Formula  Space group  Case  Functional  Remark  Result  experiment
In2CS  R3m  Ga substituting for In (4-fold site), 1 in 26  PBE+D3(BJ)  doubtful: it includes the strain energy of another functional's geometry  substitutional energy -0.52 eV  -
(11-20) hcp Cu surface  -  5.1 Å slab  DFT (PBE)  -  electronic density of states near the Fermi level (within about 0.2 eV) 0.387 states/eV per atom  -
alpha-NaS  P-62m  (10-10) surface, 17.7 Å film  DFT-LDA  -  electron affinity χ 3.75 eV  -
magnesium oxide (MgO)  -  (001) facet, 6.3 Å slab  SCAN  -  ionization potential 5.50 eV  MgO (Fm-3m): ionisation energy = 6.7 eV (MIES)
InGa2P2As  Imm2  (100) surface, 8.1 Å film  DFT (PBE)  -  surface energy per unit area 0.57 J m⁻²  -
(001) monoclinic ordered Hf0.5Ti0.5O2 surface  No. 12  7.2 Å slab  DFT (PBE)  -  ionization potential 7.13 eV  -
MgCdZnO3  Cm  neutral H interstitial, under +1% of biaxial strain in the (11-20) plane, 24-atom cell, from the pure elements  PET-OMat-S (machine-learned potential)  -  defect formation enthalpy ΔH_f 1.22 eV  -
rhombohedral ordered Ga0.5Al0.5As0.5Sb0.5  No. 160  -  DFT-LDA  doubtful: the gap is so narrow that the bands may be crossed or inverted  computed minimum vertical band gap 0.118 eV  -
Mg3ZnSi4N8  P1  -  HSE06@PBE  -  computed E_g 5.19 eV  -
orthorhombic gallium aluminum nitride (GaAl2N3)  No. 44  (010) facet, 18.7 Å slab  DFT (PBEsol)  -  ionization potential 5.69 eV  -
trigonal intermetallic TiW3Fe8  No. 156  -  DFT (PBE)  -  electronic density of states near the Fermi level (within about 0.4 eV) 1.364 states/eV per atom  -
trigonal GaIn2P2Sb  No. 156  -  WC  doubtful: it includes the strain energy of another functional's geometry  enthalpy of formation -0.10 eV per atom  -
GaAlP2  I-42d  Si substituting for Al, 1 in 8  PET-OMat-S (machine-learned potential)  -  substitutional energy 1.12 eV  -
ordered In0.5Al0.5N  -  (11-20) surface slab, ≈8-Å-thick layer with the outermost In substituted by Sc, indices in the ordered crystal's lattice basis  DFT (PBEsol)  -  average nearest-neighbor distance 1.918 Å; vertical distance between the top and bottom atoms 6.828 Å; nearest-neighbor distance between a substituted site and the rest of the film 1.990 Å  -
C15b Laves phase SnCu4Mg  -  neutral vacant Cu site, supercell size: 24 atoms, reference: pure elements  DFT (PBEsol)  -  defect formation enthalpy ΔH_f 1.18 eV  -
cubic ordered CoSi0.75Ge0.25  No. 229  -  DFT (PBEsol)  -  enthalpy of formation -0.40 eV per atom  -
trigonal tin platinum selenide (Sn3PtSe8)  No. 164  neutral vacant Se site (site 3 of 4), simulation box of 36 atoms  DFT-LDA  -  highest spin moment of any atom 0.000 μ_B  -
monoclinic ordered HfSi0.5Ge1.5N4  No. 8  -  DFT (PBEsol)  -  mixing energy relative to HfGe2N4 and HfSi2N4 in the R3m structure -2.206 meV/atom  -
ε-GaTe  P-6m2  sheet, 3 layers  r²SCAN+D4  -  electron affinity χ 4.02 eV  -
hexagonal rubidium zinc bromide (RbZnBr3)  No. 194  (10-10) facet, 19.1 Å slab  PET-MAD-S 1.6 (machine-learned potential)  -  surface energy per unit area 0.12 J m⁻²  -
CaCl2  -  (111) film, about 8 Å thick, with Br for the outermost Cl  HSE06@PBE  -  electron affinity χ 2.04 eV  -
monoclinic Pt3NiGeSi3  No. 6  -  DFT (PBEsol)  -  electronic density of states near the Fermi level (within about 0.4 eV) 0.286 states/eV per atom  -
cubic lutetium nitride (LuN)  No. 225  -  HSE06 hybrid DFT  -  computed minimum vertical band gap 1.687 eV  smallest direct gap = 1.55 eV (optical absorption edge)
TeSe  P2  -  HSE06 hybrid DFT  doubtful: it includes the strain energy of another functional's geometry  mixing enthalpy (reference states: Te and Se, both in space group P3121) 18.93 meV/atom  -